Computed values

| Compound | Space group | Case | Method | Result | lab value |
|---|---|---|---|---|---|
| C5H4N2O3Se2 | P-1 | - | rVV10 | me* 2.77 m_0 | - |
| RbTlAg2Te2 | P-3m1 | P-3m1 order with 62% unlike pairs | r2SCAN meta-GGA | V/N 32.5 Å³/atom | - |
| KScS2 | C2 | - | GGA-PBEsol | V/N 34.4 Å³/atom | KScS2 (R-3m): volume = 22.76 Å³/atom (292 K, diffraction) |
| bismuth antimonate (BiSbO4) | I41/amd | on the lattice of BiVO4 | HSE06 hybrid DFT | calculated VBM–CBM gap 3.45 eV | - |
| NbAl3CN3 | P3m1 | - | PET-OMat-S (machine-learned potential) | elastic constant C11 470.7 GPa; elastic constant C12 154.3 GPa; elastic constant C13 51.05 GPa; elastic constant C33 723.1 GPa; elastic constant C44 -2411 GPa | - |
| La3Pt3InGaSn | Pm | -4.5% biaxial strain in the (100) plane, other dimensions held | HSE06 hybrid DFT | D(E) averaged from about 0.2 eV below to about 0.2 eV above EF 0.470 states/eV per atom; elastic strain energy 77.65 meV per atom; average in-plane stress (σxx + σyy)/2 (tensile > 0) -13.44 GPa | - |
| Mg2LuWO6 | C2/m | - | PET-OMAD-S (machine-learned potential) | V/N 11.9 Å³/atom | - |
| W4NbMo5 | P4/mmm | - | r²SCAN-L | calculated VBM–CBM gap 0.00 eV | - |